Within GGA-PBE, the (100) surface of WGeSi [Cmmm] (7.0 Å film) is found to have a surface energy of 1.86 J/m².
Within GGA-PBE, the beta-nickel monoaluminide(110) surface (d_slab = 6.1 Å) is found to have a surface energy of 1.75 J/m².
ZrO2 [Ccce] (under -3.6% of biaxial strain in the (110) plane) was studied in PBE0@PBE, where its calculated widest gap near the Fermi level equals 6.579 eV and its calculated gap between filled and empty levels equals 6.579 eV. Experimentally, ZrO2 (phase not stated) has a band gap of 5.8 eV (gate oxide).
A 2D form of 2H-WSSe [P6_3mc, hexagonal] (3 layers thick) was studied in PBE0@PBE (remark: doubtful), where its ionization energy equals 6.27 eV.
Within GGA-PBEsol, the (001) surface of rock-salt HfC [Fm-3m] (9.2 Å film) is found to have a density of states within about 0.2 eV of the Fermi level of 0.161 states/eV per atom.
Within PET-OMat-S (machine-learned potential), the Mo1 N2 V1(10-10) surface [P-3m1, trigonal] (d_slab = 7.3 Å) is found to have a surface energy of 1.96 J/m².
The (110) surface of Li2AgSn [Fm-3m] (4.6 Å film) was studied in GGA-PBE, where its mean distance to the nearest neighbour equals 2.811 Å, its distance between the film's outermost nuclei equals 2.986 Å and its shortest distance between two atoms equals 2.793 Å.
Within PET-MAD-S 1.6 (machine-learned potential), the Cd3 S1 Se2(100) surface [Imm2, orthorhombic] (d_slab = 4.3 Å) is found to have a surface energy of 0.33 J/m².
In4 P3 Sb1 [P-43m, cubic] was studied in GGA-PBEsol (remark: doubtful), where its transverse speed of sound in a polycrystal equals 1.964 km/s and its elastic Debye temperature equals 217.6 K.
The (100) surface of Sr2HfRuO6 [I4/m] (5.7 Å film) was studied in SevenNet-l3i5 (machine-learned potential), where its surface energy equals 1.00 J/m².
the Al1 Ga3 N2 P2(010) surface [Cm, monoclinic] (d_slab = 8.8 Å) was studied in GGA-PBEsol, where its surface energy equals 0.88 J/m².
Within PBE+D2, orthorhombic magnesium silicon nitride (remark: doubtful: it includes the strain energy of another functional's geometry) is found to have a formation energy of -1.29 eV per atom.
Within r²SCAN, Si4 Ta1 W1 [C2/m, monoclinic] is found to have a density of states within about 0.2 eV of the Fermi level of 0.223 states/eV per atom.
The (010) surface of Ti2CuAl3 [Cm] (7.7 Å film) was studied in r²SCAN (remark: doubtful: it includes the strain energy of another functional's geometry), where its surface energy equals 1.93 J/m².
the N2 Ti1 W2 Zr1(010) surface [Amm2, orthorhombic] (d_slab = 14.1 Å) was studied in GGA-PBE (remark: doubtful: the cells may differ in a second way, such as a distortion that only some of them made, so their differences needn't come from the stated change), where its surface energy equals 2.03 J/m².
Within GGA-PBE, the α-gallia(0001) surface (d_slab = 9.0 Å) (remark: doubtful: it includes the strain energy of another functional's geometry) is found to have a surface energy of 1.30 J/m².
The (110) face of vacancy-ordered double perovskite cesium hexachlorotungstate(IV) [Fm-3m, cubic] (d_slab = 7.2 Å) was studied in GGA-PBEsol, where its density of states within about 0.2 eV of the Fermi level equals 1.482 states/eV per atom.
Cd4 Mg1 S3 Se3 Zn1 [Pm, monoclinic] was studied in LDA, where its electron effective mass equals 0.11 electron masses.
A 2D form of indium(II) sulfide (InS) [R3m, rhombohedral] (4 layers thick) was studied in PBE+D3(BJ), where its calculated band gap equals 1.01 eV. In the lab, bulk InS (orthorhombic, Pnnm) shows a band gap of 2.07 eV (4.2 K).
Within GGA-PBE, neutral lithium in an interstitial position in Hf3 O8 Zr1 [Pmm2, orthorhombic] (periodic cell with 24 atoms) (remark: doubtful) is found to have a net spin moment of the cell of 0.125 μB and a largest spin moment on one atom of 0.049 μB.
Within PBE+U, the (100) surface of HfTiO4 [C2/m] (6.1 Å film) is found to have an electron affinity of 3.11 eV.
Within MACE-MPA-0 (machine-learned potential), the Cr1 Mn1 Te2(10-10) surface [P-3m1, trigonal] (d_slab = 3.5 Å) is found to have a surface energy of 0.37 J/m².
the wurtzite indium monophosphide(10-10) surface (d_slab = 3.6 Å) was studied in HSE06@PBE, where its calculated band gap equals 2.35 eV. Measurements on InP (P63mc) find a band gap of 1.42 eV (nanostructure, 300 K, photoluminescence).
the Ag1 F4 La1(11-20) surface [R-3m, rhombohedral] (d_slab = 8.3 Å) was studied in GGA-PBEsol, where its mean distance to the nearest neighbour equals 2.327 Å, its distance between the film's outermost nuclei equals 6.358 Å and its shortest distance between two atoms equals 2.287 Å.